DFT results

| compound | symmetry | case | method | atomic volume [Å³ per atom] | measured |
|---|---|---|---|---|---|
| V3B8 | P6/mmm | - | GGA-PBEsol | 7.5 | - |
| NaZrTi4NbSi10As2 | Pmm2 | - | r2SCAN meta-GGA | 16.2 | - |
| Y2Ge3 | Immm | - | r2SCAN meta-GGA | 21.8 | - |
| Ba4Hf2C2O7 | P4/nmm | - | r2SCAN meta-GGA | 17.8 | - |
| Hf2GeSiO8 | I-4m2 | - | r2SCAN meta-GGA | 11.2 | - |
| AgCuHgGeSe4 | I-4 | - | HSE06+D3 | 23.8 | - |
| CaGdTl2 | Fm-3m | - | r2SCAN meta-GGA | 28.2 | - |
| Cs2MgS3 | Pbcm | - | r2SCAN+rVV10 | 31.7 | - |
| 3R-tantalum disulfide | - | - | rev-vdW-DF2 | 19.3 | TaS2 (Fmm2): volume 35.06 Å³/atom (diffraction) |
| lanarkite-type dilead molybdate | - | - | r2SCAN meta-GGA | 17.5 | volume 17.19 Å³/atom (293 K, diffraction) |
| Co2TiSi | Fm-3m | - | r2SCAN meta-GGA | 11.6 | - |
| NaCu3Sn2O6 | C2/m | - | r2SCAN meta-GGA | 13.2 | - |
| NaCo8Al6Sb2 | P4/mmm | - | r2SCAN meta-GGA | 14.0 | - |
| Zr10Te11 | P3m1 | no spin | r2SCAN meta-GGA | 25.3 | - |
| Sr3Ta4O12F2 | R-3m | - | r2SCAN meta-GGA | 14.0 | - |
| CaMgAl | Imma | - | r2SCAN meta-GGA | 24.2 | - |